compound; symmetry; functional; remark; V/N [A^3/atom]; observed
ordered Si0.75Ge0.25O2; P3, no. 143; DFT (PBE); -; 17; -
ZrTaCN; P3m1, no. 156; MACE-MPA-0 (machine-learned potential); -; 12; -
ordered ZnTe0.25Se0.75; P-43m, no. 215; MACE-MPA-0 (machine-learned potential); -; 25; -
ordered Zr0.25Hf0.5Ti0.25O2; P-1, no. 2; MACE-MPA-0 (machine-learned potential); -; 12; -
Ta2VMoO6; R3; DFT (r2SCAN); -; 11; -
monoclinic Li2ZrO3; C2/c; DFT (PBE); -; 10; -
Ni2InSb (nickel indium antimonide); Pmn21, no. 31; PET-OMat-S (machine-learned potential); -; 17; -
Sr2PH; P3m1, no. 156; DFT (PBEsol); -; 29; -
SrAg2As2 (strontium silver arsenide); P4/nmm, no. 129; DFT (PBEsol); -; 22; -
intermetallic Au2Cu; P-3m1, no. 164; PET-MAD-S 1.6 (machine-learned potential); -; 16; -
ordered Sn0.25Ge0.75; Cm, no. 8; DFT (LDA); -; 25; -
MoFe2B4 (molybdenum iron boride); Immm, no. 71; DFT (PBEsol); -; 8; volume 8.47 Å³/atom (diffraction)
SnSb2Te4; R-3m, no. 166; rev-vdW-DF2; -; 33; volume 31.94 Å³/atom (diffraction)
HfSnS4 (hafnium tin sulfide); Imma, no. 74; DFT (PBEsol); -; 23; -
Li4Cd2SnGeS8; Pm; PET-OMAD-S (machine-learned potential); -; 22; -
NaBiSO; I41md, no. 109; MACE-MPA-0 (machine-learned potential); -; 19; -
SrMnO3 (strontium manganese trioxide); P63/mmc, no. 194; DFT (PBEsol); not the ground state; 12; -
Cu3Au-type Ag3Au; -; PET-OMat-S (machine-learned potential); -; 18; -
TaPtAs2Br2; Pm, no. 6; PBE+D3(BJ); -; 22; -
PdPtSe2S2; P-1, no. 2; DFT (PBE); doubtful: it relaxed to a cell whose proportions differ from the given one's by over 8%; 24; -
ordered Ba0.5Sr0.5TiO3; Fm-3m, no. 225; PET-OMat-S (machine-learned potential); -; 13; -
GaAl3Sb3As; Pm; DFT (r2SCAN); -; 28; -
SiC2; P-3m1; non-SCC DFTB (tight binding); -; 9; -
ordered CdTe0.25Se0.75; P-43m, no. 215; PET-MAD-S 1.6+D3(BJ) (machine-learned potential); -; 30; -